Computed values

When Ti₅Ga₆ (Cmmm, #65) is calculated with GGA-PBEsol, the volume is 15 Å³ per atom.

Experiment gives CuAlS2 (I-42d) a volume of 18.57 Å³/atom (diffraction). We ran r²SCAN on CuAlS2 (P42/m) and found that its volume is 24 Å³ per atom.

We ran r²SCAN on CNAS (Ca₃Al₃Si₂NbO₁₄) and found that its volume is 12 Å³ per atom.

We ran r²SCAN on ZnInGaSe₃Te (P1, #1) and found that its volume is 28 Å³ per atom.

When YNi₂B₂ (Fddd, #70) (uniaxially strained by -2% along [001]) is calculated with HSE, the volume is 12 Å³ per atom.

We ran GGA-PBEsol on AlAg₃ (Pm-3m, #221) and found that its volume is 16 Å³ per atom.

When Cs₄Au₂BiP (Amm2, #38) is calculated with TM, the volume is 38 Å³ per atom.

We ran GGA-PBEsol on Rb₂TiBrCl₅ (I4mm, #107) (uniaxially strained by +0.75% along [110]) and found that its volume is 28 Å³ per atom.

As measured, Ba3MgTa2O9 (P-3m1) has a volume of 13.65 Å³/atom (diffraction). We ran HSE on Ba3MgTa2O9 (P-3m1) and found that its volume is 14 Å³ per atom.

We ran PET-OMat-S (machine-learned potential) on TiW3C2N2 (P3m1) and found that its volume is 10 Å³ per atom.

Measurements on C20H14N2S6 (P21/c) find a volume of 12.11 Å³/atom (271 K, diffraction). When C₂₀H₁₄N₂S₆ (P2₁/c, #14) is calculated with PET-MAD-S 1.6+D3(BJ) (machine-learned potential), the volume is 12 Å³ per atom.

When Zr3Fe2Ni (I4/mmm) is calculated with GGA-PBEsol, the volume is 15 Å³ per atom.

When unstrained SiC (8-layer polytype, P63mc) is measured, the volume is 10.34 Å³/atom (diffraction). We ran GFN1-xTB (tight binding) on 8H-SiC (P63mc) (-1.6% biaxial strain in the (11-20) plane) and found that its volume is 11 Å³ per atom.

When TaAsTe (Immm, #71) is calculated with HSE, the volume is 21 Å³ per atom.

When PbMoF6 (P312) (+1.5% uniaxial strain along [0001]) is calculated with CHGNet 0.3.0 (machine-learned potential), the volume is 18 Å³ per atom.

When Nb₁₁Ru (Immm, #71) is calculated with GGA-PBEsol, the volume is 17 Å³ per atom.

We ran r²SCAN on Sc₂InAgSe₄ (P2/m, #10) and found that its volume is 24 Å³ per atom.

When Ba2NdRuO6 (Fm-3m) is calculated with SevenNet-l3i5 (machine-learned potential), the volume is 16 Å³ per atom.

As measured, unstrained C8H12N4 (P-1) has a volume of 9.86 Å³/atom (183 K, diffraction). We ran PET-OMat-S+D3(BJ) (machine-learned potential) on C8H12N4 (P-1) (-1.2% uniaxial strain along [001]) and found that its volume is 9 Å³ per atom.

When PdPbF₆ (R-3m, #166) is calculated with PET-MAD-S 1.6 (machine-learned potential), the volume is 13 Å³ per atom.

When RbH₂I (Pmmn, #59) is calculated with PET-MAD-S 1.6+D3(BJ) (machine-learned potential), the volume is 28 Å³ per atom.

When C28H10F8Se4 (P21/c) is calculated with HSE06+D3, the volume is 12 Å³ per atom.

We ran HSE on ScZr₅ (Cm, #8) and found that its volume is 24 Å³ per atom.

When Hf₂Mn₃Fe (R-3m, #166) is calculated with MACE-MPA-0 (machine-learned potential), the volume is 14 Å³ per atom.

When lead(IV) sulfide (PbS₂) (P6₃mc, #186) is calculated with rev-vdW-DF2, the volume is 24 Å³ per atom.

When RhBiSe (P213) (+1% biaxial strain in the (111) plane) is calculated with SevenNet-l3i5 (machine-learned potential), the volume is 22 Å³ per atom.

We ran GGA-PBEsol on Si₃NbC₂N₂ (R3m, #160) and found that its volume is 9 Å³ per atom.

When AuInGeSe₄ (I-4, #82) is calculated with GAM, the volume is 29 Å³ per atom.

When RuPdAs (F-43m, #216) is calculated with HSE, the volume is 16 Å³ per atom.

When Pb4SnS2Se3 (R-3m) (-1% biaxial strain in the (0001) plane) is calculated with CHGNet 0.3.0 (machine-learned potential), the volume is 28 Å³ per atom.

When orthorhombic SrCuO₂ is calculated with HISS, the volume is 14 Å³ per atom.

We ran r²SCAN on Fe₄Co₄SiGe₃ (Cm, #8) (remark: doubtful: this method may have relaxed the cell to another structure than the given one) and found that its volume is 12 Å³ per atom.